When CaCl2 (Pnnm) is measured, the band gap is 10.5 eV (single crystal, XPS and quantum yield). DFT (PBE) gives tetragonal CaCl$_2$ a computed direct band gap of 5.269 eV.
PET-MAD-S 1.6 (machine-learned potential) gives tetragonal Al$_5$As$_4$Sb [I-4m2] ((001) in-plane biaxial strain of -0.5%) a strain energy of 0.369 meV/atom and an average in-plane stress (tensile positive) of -0.491 GPa.
DFT (PBE) gives Ca4CI4 [I4/mmm] (at 4.5 GPa) an average volume per atom of 27.1 Å³/atom.
SevenNet-l3i5 (machine-learned potential) predicts that tetragonal Al$_2$NiTa [I4/mmm] (remark: without LO-TO splitting) has a highest Γ-point phonon frequency of 360 1/cm.
DFT-LDA gives rhombohedral GaInSeTe [R3m] ((0001) in-plane biaxial strain of -2%) a strain energy of 5.915 meV/atom and an average in-plane stress (tensile positive) of -1.693 GPa.
PET-OMAD-S (machine-learned potential) gives orthorhombic MoNb [Cmmm] (strained +1.5% in shear between [010] and [100]) a lowest q = 0 optical phonon frequency ν$_{opt}$ (minus sign if imaginary) of 176.2 1/cm.
DFT (PBE) predicts that BaCaO2 [P-6m2, no. 187] has an average volume per atom of 17.6 Å³/atom.
r²SCANh gives rhombohedral CuAgCl$_2$ [R-3m] (at a pressure of 16 GPa) a computed direct band gap of 1.985 eV.
DFT (PBE) gives trigonal CdPb$_2$S$_3$ [P-3m1] (remark: doubtful) an electron band mass of 0.26 m_0.
DFT (PBEsol) gives orthorhombic GeSi$_2$C$_2$Sn [Imm2] ((010) in-plane biaxial strain of -0.75%) an average volume per atom of 14.6 Å³/atom.
DFT (PBE) gives RbYOTe [Pmm2] (remark: without LO-TO splitting) a highest Γ-point phonon frequency of 372 1/cm.
DFT (PBEsol) gives trigonal ScInCu$_2$O$_4$ [P-3m1] a C$_{33}$ of 367.0 GPa, a C$_{44}$ of 18.76 GPa, a polycrystalline Poisson's ratio ν (Hill average) of 0.366, a longitudinal wave speed c$_L$ in a polycrystal of 5.955 km s⁻¹, a S-wave velocity of the polycrystalline material of 2.741 km s⁻¹ and a Debye temperature from elastic constants of 390.3 K.
PET-MAD-S 1.6 (machine-learned potential) predicts that tetragonal Ti$_3$Hf$_2$N$_5$ [I4/mmm] (+2.25% strain along [100], no Poisson relaxation) has a strain energy of 6.685 meV/atom and a σ (uniaxial, tension positive) of 8.849 GPa.
DFT (PBE) predicts that Y2Ga3N5 [Immm] has an electron band mass of 0.08 m_0.
rev-vdW-DF2 predicts that monoclinic SnGeS$_2$ [P2$_1$/m] (cell parameters taken from SnGeSe$_2$) has a mean nearest-neighbor separation of 2.521 Å and an average distance from the S site to its 3 nearest neighbors of 2.603 Å.
DFT (PBEsol) predicts that trigonal ZnCaO$_2$ [P3m1] has an ε(0) of 10.1.
DFT (PBEsol) predicts that monoclinic Ni$_5$Pt$_2$IrSi$_8$ [Pm] ((001) in-plane biaxial strain of +1.2%) has a lattice constant a of 7.886 Å, a b lattice parameter of 3.452 Å, a c-axis length of 7.733 Å, a D$_{calc}$ of 8.717 g/cm3, a mean nearest-neighbor separation of 2.309 Å and a minimum first-shell distance around Ni of 2.240 Å.
In the lab, unstrained HfSe2 (1T, P-3m1) shows a smallest direct gap of 2.02 eV (reflectivity). HSE06@PBE predicts that 1T-HfSe$_2$ ((0001) plane strained biaxially by +3%, remaining dimensions unchanged) has a computed direct band gap of 2.192 eV.
PBEsol+D3(BJ) gives tetragonal Al$_2$GaN$_3$ [I-4m2] an average volume per atom of 10.7 Å³/atom.
PBE+D3(BJ) predicts that hexagonal MoW$_3$S$_8$ [P-6m2] has a lattice constant a of 3.152 Å, a c-axis length of 24.22 Å, a D$_{calc}$ of 7.204 g/cm3, a mean nearest-neighbor separation of 2.406 Å, a minimum first-shell distance around Mo of 2.400 Å and a distance from molybdenum to the furthest atom in its first coordination sphere of 2.400 Å.
DFT (PBE) predicts that B2 RuSc [Pm-3m] (remark: without LO-TO splitting) has a highest Γ-point phonon frequency of 210 1/cm.
When BN (P63/mmc) is measured, the band gap is 6.4 eV (hexagonal, approximate). GW (G₀W₀@LDA) predicts that h-BN [P6$_3$/mmc] (initially P63/mmc) has a computed band-gap energy of 4.96 eV.
In the lab, CsH (Fm-3m) shows a refractive index of 1.28 (at 589 nm). DFT-LDA predicts that NaCl-type CsH has a mean high-frequency relative permittivity of 3.606, a directionally averaged long-wavelength refractive index of 1.899 and a signed birefringence (n$_ε$ − n$_ω$) of 0.000.
DFT (PBE) predicts that Pb2SnTiO6 [Amm2] has a hole effective mass (harmonic mean over directions) of 0.626 m_0.